Pb$_5$S$_4$Se [C2/m, monoclinic] was studied in hybrid DFT (HSE06), where its calculated minimum direct band gap equals 0.846 eV.
InGa$_3$P$_4$ (indium gallium phosphide) [R3m, rhombohedral] was studied in PBEsol+D3(BJ), where its calculated minimum direct band gap equals 0.960 eV.
rhombohedral perovskite potassium metaniobate (under uniaxial strain of +1% in the [1$\bar{1}$00] direction) was studied in vdW-DF2 (remark: doubtful: the cells may differ in a second way, such as a distortion that only some of them made, so their differences needn't come from the stated change), where its calculated minimum direct band gap equals 3.094 eV.
When LaLuO3 (Pnma) is measured, the optical gap is 5.6 eV (at an unstated temperature, on a single crystal). lanthanum lutetium oxide [P3m1, trigonal] (pressure: 3 GPa) was studied in DFT (r2SCAN), where its calculated minimum direct band gap equals 4.902 eV.
Within rev-vdW-DF2, CsLiGa$_2$S$_4$ (cesium lithium gallium sulfide) [I$\bar{4}$, tetragonal] is found to have a calculated minimum direct band gap of 1.933 eV.
InGa2AlSb4 [P-42m] was studied in TASK, where its calculated minimum direct band gap equals 0.878 eV.
Within DFT-PBEsol, Y$_2$TeSeF$_2$ [C2/m, monoclinic] is found to have a calculated minimum direct band gap of 0.798 eV.
Within HISS, ordered HgIn₀.₅Al₀.₅Br₂ [P1] (using the Hg₂InAlCl₄ cell parameters) is found to have a calculated minimum direct band gap of 1.123 eV.
Cd$_3$ZnSe$_3$Te [P3m1, trigonal] was studied in M05, where its calculated minimum direct band gap equals 2.409 eV.
ScGa$_5$N$_6$ (scandium gallium nitride) [P$\bar{4}$m2, tetragonal] was studied in hybrid DFT (HSE06), where its calculated minimum direct band gap equals 3.155 eV.
Measurements on unstrained RuSi (P213) find a band gap of 0.31 eV (activated resistivity). Within PBE0, B20 ruthenium monosilicide (under biaxial strain of -2% in the (111) plane) (remark: doubtful) is found to have a calculated minimum direct band gap of 1.399 eV.
Within OFR2, SrCaSn intermetallic [F$\bar{4}$3m, cubic] is found to have a calculated minimum direct band gap of 0.691 eV.
Within HSE12, LiAlSiSe4 [I-4] is found to have a calculated minimum direct band gap of 3.983 eV, a G$_{VRH}$ of 18.93 GPa, a Young's modulus (Voigt–Reuss–Hill average) of 46.98 GPa, an elastic stiffness constant C$_{11}$ of 48.90 GPa, an elastic stiffness constant C$_{12}$ of 10.70 GPa and an elastic stiffness constant C$_{13}$ of 27.52 GPa.
Within HSE12s, BeCd$_2$HgSe$_4$ (beryllium cadmium mercury selenide) [Pmm2, orthorhombic] is found to have a calculated minimum direct band gap of 1.397 eV.
Within ωB97X, CaPbSSe [R3m, rhombohedral] is found to have a calculated minimum direct band gap of 6.289 eV.
Within r²SCAN+D3(BJ)-ATM, HgMg$_2$S$_2$Se [R3m, rhombohedral] is found to have a calculated minimum direct band gap of 1.166 eV.